We ran r²SCAN on CoSb2O4 (P42/mbc) and found that its computed band gap is 0.9 eV.
When TaTe5 (Cmcm) is calculated with optB86b-vdW, the computed band gap is 0.0 eV.
When LiGaGe2Se6 (Cc, #9) is calculated with HSEsol, the computed band gap is 2.3 eV. In experiments on LiGaGe2Se6 (Fdd2), the band gap is 2.64 eV.
We ran DD-RSH-CAM with spin-orbit coupling on hexagonal ZnTe (P63mc, #186) and found that its computed band gap is 2.5 eV. Experimentally, ZnTe (P63mc) has a band gap of 2.3 eV (nanostructure, micro-photoluminescence of single nanowires at room temperature).
When CaGaAlSe4 (I-4, #82) is calculated with HSE06, the computed band gap is 3.7 eV.
We ran HSE06 on Ga2MoO6 (P42/mnm, #136) and found that its computed band gap is 2.0 eV.
When ErCu3S3 (R-3, #148) is calculated with HSE06 (remark: 4f levels left out), the computed band gap is 2.3 eV.
We ran HSE06 on La3NS3 (Pnma) and found that its computed band gap is 2.2 eV.
We ran DD-r2SCANH with spin-orbit coupling on Mg4HgS5 (R3m, #160) and found that its computed band gap is 3.0 eV.
When AgCd2GaTe4 (I-42m, #121) is calculated with DD-r2SCANH with spin-orbit coupling, the computed band gap is 1.4 eV.
When MgCd7O8 (P3m1, #156) is calculated with r2SCANh, the computed band gap is 1.2 eV.
When InAlSeS2 (P61, #169) is calculated with HSE06, the computed band gap is 3.0 eV.
When CsLaZnTe3 (Cmcm, #63) is calculated with G0W0 with spin-orbit coupling, the computed band gap is 2.5 eV. Experiment gives it a band gap of 2.12 eV (orthorhombic, approximate).
We ran HSE06 on RbPSe3 (P3121) and found that its computed band gap is 1.9 eV.
We ran G0W0 with spin-orbit coupling on AgZn2InTe4 (I-42m, #121) and found that its computed band gap is 1.4 eV.
We ran GGA-PBEsol on NiPd2Te2 (Ibam, #72) and found that its computed band gap is 0.0 eV.
We ran r²SCAN on G-phase MnAl12 and found that its computed band gap is 0.0 eV.
We ran an optimally tuned hybrid on CaMg3(CO3)4 (R-3, #148) and found that its computed band gap is 9.3 eV.
When Bi2TeS2 (Pnma, #62) is calculated with HSE06, the computed band gap is 1.5 eV.
We ran r²SCAN on Mg5Ag4Bi (P4/mmm, #123) and found that its computed band gap is 0.0 eV.
We ran r²SCAN on Ti4CrGe3 (I4/mcm, #140) and found that its computed band gap is 0.0 eV.
When AgMgGaSe3 (C222, #21) is calculated with an optimally tuned hybrid with spin-orbit coupling, the computed band gap is 2.0 eV.
We ran r²SCAN on SrTi(AsO4)2 (C2/m, #12) and found that its computed band gap is 2.8 eV.
We ran HSE06 on Hf3PtN (Pnma, #62) and found that its computed band gap is 0.0 eV.